DFT results

| Compound | Symmetry | System | Functional | Remark | Volume per atom [Å³ per atom] | experimental value |
|---|---|---|---|---|---|---|
| rock-salt CaO | Fm-3m | -2.4% uniaxial strain along [110] | rigid-ion Morse (force field) | - | 13.5 | unstrained CaO (Fm-3m): volume 13.95 Å³/atom (298 K, diffraction) |
| Ge4SPoTe2 | Fmm2 | (001) plane strained biaxially by +0.8% | HSE | doubtful: the cell may not be fully relaxed | 27.3 | - |
| Sc3Hf2ZrRu3Ir3 | Imm2 | (010) plane strained biaxially by -0.75% | MACE-MPA-0 (machine-learned potential) | - | 16.9 | - |
| Ga4Al3N3As4 | Imm2 | - | SevenNet-0 (machine-learned potential) | - | 17.6 | - |
| TiPt8 | I4/mmm | +1% [001] uniaxial strain | GGA-PBEsol | - | 14.9 | unstrained TiPt8 (I4/mmm): volume 14.96 Å³/atom (diffraction) |
| Cr2Ti3Hf2N7 | R3m | - | r²SCAN | - | 9.9 | - |
| MnFe5Ni2 | P4/mmm | - | GGA-PBEsol | - | 11.0 | - |
| V2WMoS8 | Imm2 | - | rev-vdW-DF2 | - | 17.5 | - |
| ramsdellite-type titanium(IV) oxide | - | (100) plane strained biaxially by +2% | GFN1-xTB (tight binding) | - | 10.1 | unstrained TiO2 (Pnma): volume 11.43 Å³/atom (diffraction) |
| Co9AgCu2 | P-1 | (001) plane strained biaxially by -1.5% | EAM (force field) | - | 11.7 | - |
| ordered Mg3Ga0.5Al0.5 | P4/mmm | - | HSEsol | - | 20.3 | - |
| L12 FePt3 | Pm-3m | (001) plane strained biaxially by +1.6% | LDA | not the ground state | 14.1 | unstrained FePt3 (Pm-3m): volume 14.42 Å³/atom (diffraction) |
| Cl (elemental chlorine) | Cmce | - | r2SCAN+D3(BJ) | - | 26.0 | volume 28.35 Å³/atom (100 K, diffraction) |
| Cd2La3YO8 | Amm2 | - | GGA-PBEsol | - | 15.3 | - |
| CdSr4O5 | C2/m | - | GGA-PBEsol | - | 16.1 | - |
| MnCoB2 | Pmc21 | - | HSE | doubtful: it relaxed to a cell whose proportions differ from the given one's by over 8% | 8.8 | - |
| Fe2CoPt | P-6m2 | - | GGA-PBEsol | - | 12.3 | - |
| ordered In0.5Sc0.5N | P-3m1 | 50% unlike-species pairs, P-3m1 ordering | HSE | - | 14.0 | - |
| Zr2FeIr2CoAl2 | P-4m2 | +0.5% [001] uniaxial strain | GGA-PBEsol | - | 14.6 | - |
| NaRhF6 | R-3 | (0001) plane strained biaxially by -0.5% | r²SCAN | doubtful: the cell may not be fully relaxed | 13.6 | - |
| FeCdGe2As4 | I-4 | - | GGA-PBEsol | - | 23.1 | - |
| fluorite-type gold dialuminide | - | +1% [110] uniaxial strain | r²SCAN | - | 18.1 | unstrained AuAl2 (Fm-3m): volume 18.00 Å³/atom (diffraction) |
| CePt2Zn3 | P6/mmm | (0001) plane strained biaxially by -3% | r²SCAN | doubtful | 17.0 | - |
| Ta2WVS8 | Imm2 | at a pressure of 0.5 GPa | LDA | - | 17.1 | - |
| RuO4 (ruthenium tetraoxide) | C2/c | at a pressure of 3 GPa | PET-OMat-S+D3(BJ) (machine-learned potential) | - | 13.6 | - |
| Sc3Mn2IrSnGe2 | Amm2 | +3% [010] uniaxial strain | GGA-PBEsol | - | 17.2 | - |
| HfTaSnTe6 | P3m1 | -3% uniaxial strain along [1-100] | r2SCAN+D3(BJ) | - | 29.8 | - |
| Nb2Cu | P63/mmc | - | LDA | - | 15.4 | - |
| Li4OBr2 | I4/mmm | - | PET-OMat-S (machine-learned potential) | - | 15.4 | - |
| V5Te4 | I4/m | at a pressure of 1.5 GPa | PET-OMat-S (machine-learned potential) | - | 20.2 | - |
| ZrRuCuAl | F-43m | - | GGA-PBEsol | - | 15.1 | - |
| InGa2AlAs4 | I-4 | - | GGA-PBEsol | - | 24.0 | - |